Simulation summary

Within LC-ωPBE, MgFe2O4 in Imma (on the r2SCAN+U structure) is found to have a calculated E_gap of 8.00 eV.
Within BLYP, Cs2HfF6 (cesium hexafluorohafnate) in #164 (remark: without LO-TO splitting) is found to have a highest optical phonon frequency at Γ of 546 1/cm.
Ta in Im-3m was studied in DFT (LDA), where its net spin moment equals 0.00 μB per atom.
AgPd(IO3)3 in #2 was studied in revPBE (remark: it relaxed far from the starting structure), where its formation energy equals -0.14 eV per atom.
Experimentally, BiSI (Pnma) has a = 8.516, b = 4.176, c = 10.264 Å (powder, 300 K, synchrotron XRD, on the paper's own axes). demicheleite-(I) (bismuth sulfoiodide) was studied in DFT (PBEsol), where its a-axis length equals 8.460 angstrom, its unit cell dimension b equals 4.127 angstrom and its unit-cell edge length c equals 10.288 angstrom.
As measured, BaFe2Se3 (Pnma) has a band gap of 0.25 eV (single crystal, 300 K, optical conductivity onset from reflectivity). BaFe2Se3 in #62 was studied in B3LYP, where its calculated E_gap equals 2.32 eV.
Experimentally, Ni (Fm-3m) has a = 3.526 Å (polycrystal, grazing-incidence XRD). Within optB86b-vdW, Ni in Fm-3m is found to have an a-axis length of 3.490 angstrom.
Measurements on RuO2 (P42/mnm) find a volume of 10.45 Å³/atom (diffraction). Within rev-vdW-DF2, rutile-type ruthenium dioxide is found to have a cell volume per atom of 10.5 Å3/atom.
In experiments on BaHo2CuO5 (Pnma), a = 12.182, b = 5.663, c = 7.134 Å (diffraction, on the paper's own axes). BaHo2CuO5 in Pnma was studied in r2SCAN+U, where its a-axis length equals 12.109 angstrom, its unit cell dimension b equals 5.638 angstrom and its unit-cell edge length c equals 7.105 angstrom.
Experiment gives In2O3 (Ia-3) an electronic permittivity of 4.08 (single crystal). bixbyite indium oxide in #206 (on the r2SCAN+D4 structure) was studied in DFT (r2SCAN), where its optical dielectric constant equals 4.30.
When Na2SrGeS4 (R3c) is measured, the volume is 23.15 Å³/atom (296 K, diffraction). Na2SrGeS4 in #161 was studied in vdW-DF-cx, where its cell volume per atom equals 23.1 Å3/atom.
Experiment gives YFeO3 (Pnma) a volume of 11.19 Å³/atom (diffraction). Within r2SCAN+D3, orthoferrite YFeO3 is found to have a cell volume per atom of 11.1 Å3/atom.
Experimentally, NaBrO3 (P213) has a formation enthalpy of -334.1 kJ/mol, or -0.6925 eV/atom (298.15 K, National Bureau of Standards evaluation of thermochemical measurements). NaBrO3 (sodium bromate) in #198 was studied in vdW-DF3-opt2, where its formation energy equals -0.68 eV per atom.
Within rev-vdW-DF2, Bi2CdS4 in #12 is found to have a cell volume per atom of 24.6 Å3/atom.
In experiments on Ge3N4 (phase not stated), the formation enthalpy is -15.7 kcal/mol (298 K). beta-Ge3N4 in P63/m was studied in rev-vdW-DF2, where its formation energy equals -0.12 eV per atom.
Experiment gives EuF3 (Pnma) a formation enthalpy of -4.2442 eV/atom. orthorhombic europium(III) fluoride was studied in DFT (PBEsol), where its formation energy equals -3.67 eV per atom.